DFT results

| crystal | symmetry | system | theory | result | measured |
|---|---|---|---|---|---|
| tetragonal ordered Hf₀.₂Zr₀.₈N | I4/m | - | PBE | unit-cell parameter a 7.252 Å; length of lattice vector c 4.580 Å | - |
| hexagonal WSSe | P6̄m2 | Nb atom occupying a W lattice site (NbW) (next to 6 S), 1 in 8 | PBE+D3(BJ) | unit-cell parameter a 3.238 Å; length of lattice vector c 12.31 Å; ⟨d_NN⟩ (dopant site, 6-fold coordination) 2.450 Å; relative variation of the volume per atom 0.384 % | - |
| orthorhombic ordered GeS₀.₅Se₀.₅ | Pmc2₁ | - | rev-vdW-DF2 | unit-cell parameter a 3.787 Å; b 4.357 Å; length of lattice vector c 10.82 Å; mass density 4.768 g/cm3; mean nearest-neighbor separation 2.486 Å; average spacing between adjacent layers 5.410 Å | - |
| diamond-cubic Ge | - | - | PBEsol | unit-cell parameter a 5.687 Å | a = 5.658 Å (diamond, table headed low temperature) |
| trigonal WMoSe₂S₂ | P3m1 | Br atom occupying a S lattice site (BrS) (site 2 of 4), 1 in 12 | r²SCAN+rVV10 | unit-cell parameter a 3.244 Å; length of lattice vector c 25.73 Å; ⟨d_NN⟩ (dopant site, 3-fold coordination) 2.660 Å; relative variation of the volume per atom 1.075 % | - |
| cubic Ga₃BAs₄ | P4̄3m | - | PBE | unit-cell parameter a 5.532 Å | - |
| tetragonal Hf₄TaC₅ | I4/m | - | r2SCAN | unit-cell parameter a 7.265 Å; length of lattice vector c 4.594 Å | - |
| hexagonal Hf₅Ga₃ | P6₃/mcm | - | PBEsol | unit-cell parameter a 7.939 Å; length of lattice vector c 5.631 Å | a = 7.962, c = 5.677 Å (diffraction) |
| NbRu2Al | Fm-3m | - | PBE | unit-cell parameter a 6.183 Å; mass density 9.050 g/cm3; mean nearest-neighbor separation 2.677 Å; separation of the closest pair of atoms 2.677 Å | a = 6.15 Å (295 K, powder X-ray diffraction) |
| cubic YCu₂Er | Fm3̄m | Au atom occupying a Cu lattice site (AuCu), 1 in 16 | PBEsol | unit-cell parameter a 6.849 Å; ⟨d_NN⟩ (dopant site, 8-fold coordination) 2.997 Å; relative variation of the volume per atom 1.080 % | - |
| monoclinic ordered Ge₂.₅Si₀.₅N₄ | Pm | In atom occupying a Ge lattice site (InGe) (site 3 of 5), 10% In | r2SCAN | unit-cell parameter a 8.127 Å; b 3.083 Å; length of lattice vector c 7.995 Å; ⟨d_NN⟩ (dopant site, 4-fold coordination) 2.051 Å; relative variation of the volume per atom 3.499 % | - |
| Ni₂Ag₃ | - | (100)-oriented slab, about 8 Å thick | PBEsol | unit-cell parameter a 2.748 Å; b 6.763 Å; mean nearest-neighbor separation 2.571 Å; vertical height h between the lowest and highest atoms 6.290 Å | - |
| triclinic SiO₂ | P1 | - | PBEsol | unit-cell parameter a 4.938 Å; b 7.112 Å; length of lattice vector c 7.118 Å | - |
| orthorhombic Cs₃BrI₂ | Cmmm | - | PBEsol | unit-cell parameter a 6.295 Å; b 18.72 Å; length of lattice vector c 4.431 Å | - |
| tetragonal InTe | I4/mcm | - | PBE | unit-cell parameter a 8.629 Å; length of lattice vector c 7.231 Å; mass density 5.981 g/cm3; mean nearest-neighbor separation 3.049 Å; mean interatomic distance between indium and its 4 nearest neighbouring atoms 3.245 Å | a = 8.444, c = 7.136 Å, density 6.29 g/cm³ (298 K) |
| Ba2TiNbO6 | P4/mmm | - | PBE | unit-cell parameter a 4.086 Å; length of lattice vector c 8.167 Å; mass density 6.229 g/cm3; mean nearest-neighbor separation 2.198 Å; mean interatomic distance between barium and its 12 nearest neighbouring atoms 2.889 Å | - |
| monoclinic SiC | Cm | B atom occupying a Si lattice site (BSi) (site 3 of 4), 1 in 16 | r2SCAN | unit-cell parameter a 11.33 Å; b 3.042 Å; length of lattice vector c 5.066 Å; ⟨d_NN⟩ (dopant site, 4-fold coordination) 1.737 Å; relative variation of the volume per atom -2.219 % | - |
| wurtzite SnC | P63mc | Ga substituting for Sn, under -0.75% of biaxial strain in the (0001) plane, 1 in 18 | PBE | unit-cell parameter a 3.564 Å; length of lattice vector c 5.872 Å; ⟨d_NN⟩ (dopant site, 4-fold coordination) 2.093 Å; relative variation of the volume per atom -0.384 % | - |
| SnSiGe2 | Pm | - | PBE | unit-cell parameter a 7.241 Å; b 4.177 Å; length of lattice vector c 10.24 Å | - |
| hexagonal NbMoSe₄ | P6̄m2 | - | r²SCAN+D3(BJ) | unit-cell parameter a 3.380 Å; length of lattice vector c 12.90 Å | - |
| AlCl₃ | - | Cd atom occupying an Al lattice site (CdAl) in a sheet, 1 in 8 | PBE | unit-cell parameter a 6.107 Å; vertical height h between the lowest and highest atoms 2.858 Å; ⟨d_NN⟩ (dopant site, 6-fold coordination) 2.598 Å; areal strain based on area per atom 2.854 % | - |
| Pt2Mo-type VNi₂ | Immm | - | PBEsol | unit-cell parameter a 2.497 Å; b 3.518 Å; length of lattice vector c 7.506 Å; mass density 8.478 g/cm3; mean nearest-neighbor separation 2.487 Å; separation of the closest pair of atoms 2.484 Å | a = 2.559, b = 3.549, c = 7.641 Å (diffraction, on the paper's own axes) |
| Nb2CP | P63/mmc | - | r2SCAN | unit-cell parameter a 3.307 Å; length of lattice vector c 11.52 Å | a = 3.28, c = 11.5 Å (powder) |
| Pb2CdS2Se | P3m1 | - | PBE | unit-cell parameter a 4.176 Å; length of lattice vector c 10.22 Å | - |